Calculated properties

tetragonal Cl3Cs2I3Pb2 [P-4m2], at a pressure of 1.5 GPa
functional: hybrid DFT (HSE06)
calculated bandgap: 2.46 eV

orthorhombic FePd2Pt [Pmmm]
functional: DFT-PBEsol
calculated density: 13.67 g/cm^3
avg. NN distance r_NN: 2.664 Å
a: 2.702 Å
length of lattice vector b: 3.826 Å
unit cell dimension c: 5.449 Å
Pd-site bond length averaged over the 12 nearest neighbours: 2.711 Å

MnFeCo3Ni3 [P-4m2], -3% biaxial strain in the (001) plane
functional: DFT (r2SCAN)
a: 3.401 Å
unit cell dimension c: 7.530 Å
calculated density: 8.839 g/cm^3
avg. NN distance r_NN: 2.405 Å
minimum first-shell distance around Co: 2.405 Å
distance from Co to its farthest first-shell neighbor: 2.561 Å

hexagonal Hg2Na [P6/mmm]
functional: SevenNet-0 (machine-learned potential)
remark: doubtful: it relaxed to a cell whose proportions differ from the given one's by over 8%
volume per atom: 26.5 Å3/atom
experiment: volume = 23.58 Å³/atom (diffraction)

orthorhombic CoLuRh [Imma], +3% biaxial strain parallel to (001)
functional: RPBE
magnetic moment per atom: 0.46 μB/atom

monoclinic O3SiZn [C2/m]
functional: MACE-MPA-0+D3(BJ) (machine-learned potential)
bulk modulus B: 97 GPa
experiment: O3SiZn (ilmenite): bulk modulus = 216 GPa (K' assumed 4, static compression XRD)

orthorhombic Al3Mg [Cmmm], -3% biaxial strain parallel to (001)
functional: MEAM (force field)
volume per atom: 17.7 Å3/atom

tetragonal HfO6SnSr2 [P4/mbm]
functional: HSE06@PBE
calculated bandgap: 4.66 eV

monoclinic O6Te2TiZr3 [Pm], +0.8% biaxial strain parallel to (010)
functional: DFT (r2SCAN)
volume per atom: 17.1 Å3/atom

rhombohedral As3Ga7N3P [R3m]
functional: MACE-MPA-0 (machine-learned potential)
Hill shear modulus: 32.82 GPa
E_Hill: 85.98 GPa
elastic stiffness c11: 115.8 GPa
elastic stiffness c12: 53.41 GPa
elastic stiffness c13: 49.10 GPa
elastic stiffness c33: 146.6 GPa

hexagonal AuCdSn2 [P-6m2], under uniaxial strain of +1.2% in the [11-20] direction
functional: DFT-PBE
unit cell dimension c: 11.50 Å
calculated density: 8.759 g/cm^3
avg. NN distance r_NN: 2.891 Å
minimum first-shell distance around Sn: 2.875 Å
distance from Sn to its farthest first-shell neighbor: 3.128 Å
⟨ε_⊥⟩: -0.456 %

orthorhombic MoW [Cmmm]
functional: DFT-PBE
volume per atom: 15.9 Å3/atom

pyrochlore Lu2O7Ti2, -2% biaxial strain parallel to (001)
functional: DFT-PBE
volume per atom: 11.4 Å3/atom

tetragonal GeS2Sn4Te3 [I4mm]
functional: WC
volume per atom: 28.0 Å3/atom

CrTiN2 [P4/mmm], -3% uniaxial strain along [001]
functional: DFT-PBE
⟨ε_⊥⟩: 0.467 %

Ti2MnFe [P4/mmm]
functional: SevenNet-l3i5 (machine-learned potential)
bulk modulus B: 227 GPa